{"formula": "GaAlN2", "sg": "Cm", "case": "Cm order with 56% unlike pairs", "xc": "PBE", "theoretical bandgap energy [eV]": 2.81}
{"formula": "CuCo4AlSe8", "sg": "F-43m, No. 216", "case": "uniaxial [111] strain of -0.5%", "xc": "PBE", "theoretical bandgap energy [eV]": 0.23}
{"formula": "Sc2TaVO8", "sg": "I-4, No. 82", "case": "ε_biax = +1.5% in the (001) plane", "xc": "r2SCAN", "theoretical bandgap energy [eV]": 2.80}
{"formula": "ordered Cd0.5Zn0.5S0.5Se0.5", "sg": "Cm, No. 8", "case": "at the lattice parameters of CdMnSSe", "lab value": "Cd0.5Zn0.5S0.5Se0.5 (wurtzite, P63mc): band gap 2.45 eV (film, 300 K, optical transmission)", "xc": "PBEsol", "theoretical bandgap energy [eV]": 1.00}
{"formula": "ordered BaZr0.5Ti0.5O3", "sg": "P4/mmm, No. 123", "case": "+1.5% [001]/[100] shear strain", "lab value": "unstrained BaZr0.5Ti0.5O3 (alloy, Pm-3m): band gap 3.3 eV (diffuse reflectance)", "xc": "PBE", "theoretical bandgap energy [eV]": 2.19}
{"formula": "ordered Ge0.25Si0.75O2", "sg": "C2, No. 5", "case": "ε_biax = -2.4% in the (100) plane", "xc": "HSE06@PBE", "theoretical bandgap energy [eV]": 6.75}
{"formula": "ordered GaSe0.5S0.5", "sg": "P-3m1, No. 164", "xc": "PBE0@PBE", "theoretical bandgap energy [eV]": 2.67}
{"formula": "W4S7Te", "sg": "P3m1", "case": "+1.5% uniaxial strain along [11-20]", "xc": "LDA", "theoretical bandgap energy [eV]": 0.16}
{"formula": "rhodochrosite (manganese carbonate)", "sg": "R-3c, No. 167", "case": "uniaxial [11-20] strain of -1%", "xc": "PBEsol", "theoretical bandgap energy [eV]": 2.10}
{"formula": "cadmium sulfide (CdS)", "sg": "P63mc, No. 186", "case": "ε_biax = +0.5% in the (10-10) plane", "lab value": "unstrained CdS (sphalerite, F-43m): band gap 2.42 eV (298 K)", "xc": "HSE06", "theoretical bandgap energy [eV]": 2.07}
{"formula": "TiMoSe4", "sg": "P-3m1, No. 164", "xc": "rev-vdW-DF2", "theoretical bandgap energy [eV]": 0.00}
{"formula": "ordered CdS0.5Te0.5", "sg": "R3m, No. 160", "xc": "AM05", "remark": "doubtful: so small a gap may close between the k-points", "theoretical bandgap energy [eV]": 0.04}